Simulation summary

At the PET-OMat-S+D3(BJ) (machine-learned potential) level, Re2WS2Se4 (Cm) shows a lowest optical-branch frequency at the BZ center (negative for an imaginary mode) of 73.75 cm-1.
According to r2SCAN, InNiAu2 (I-4m2) has a computed E_gap of 0.00 eV.
According to PBEsol, RbBa2TaO5 (Immm) (-1.6% biaxial strain in the (010) plane) (remark: doubtful: two programs disagree under PBEsol) has a static dielectric constant ε0 of 23.9.
At the SCAN level, Y2CuS3 (P-3m1) (remark: doubtful: it includes the strain energy of another functional's geometry) shows a formation enthalpy of -1.74 eV/atom.
According to PBEsol, Mo2YLaN6 (Amm2) (-2.25% (010) biaxial strain) (remark: without LO-TO splitting) has a highest Γ-point phonon frequency of 933 cm-1.
At the PET-MAD-S 1.6 (machine-learned potential) level, BaPH (R3m) shows a formation enthalpy of -0.91 eV/atom.
At the LAK level, Al6N5P (P31m) (+2.4% (0001) biaxial strain) shows a V/N of 12.2 Å^3/atom.
According to r2SCAN+SOC, AgAu5 (P-62m) has a V/N of 17.4 Å^3/atom.
According to PET-MAD-S 1.6 (machine-learned potential), Al5CuTi2 (Cmmm) has a bulk modulus of 102 GPa.
At the PBEsol level, HfCdCu2S2Se2 (Fmm2) shows a formation enthalpy of -0.65 eV/atom.
According to PET-MAD-S 1.6 (machine-learned potential), VCuAuAgTe4 (P222) has a formation enthalpy of -0.24 eV/atom.
At the r2SCAN+rVV10 level, MnK2Cl5Br (I4mm) (remark: doubtful) shows a hole eff. mass (directional harmonic avg.) of 1.101 m₀.
According to r2SCAN, BaLa2Pt (R3m) has a volumetric mass density of 6.106 g/cm^3, a mean nearest-neighbour (NN) spacing of 3.274 Å, a unit-cell edge length a of 4.339 Å, a unit-cell edge length c of 30.54 Å and a mean Pt-site bond distance (CN = 6) of 2.937 Å.
At the r2SCAN level, calcium tungsten oxide (I41/a) (remark: without LO-TO splitting) shows a highest Γ-point phonon frequency of 925 cm-1. In experiments on CaWO4 (I41/a), the highest zone-centre phonon is 910 cm⁻¹ (spontaneous Raman).
At the PBEsol level, Mg3Zn4S5Se2 (R3m) shows a conduction-band effective mass of 0.18 m₀.
At the PET-OMat-S (machine-learned potential) level, Nb3Ta2CN4 (P-6m2) shows a lowest optical-branch frequency at the BZ center (negative for an imaginary mode) of 89.19 cm-1.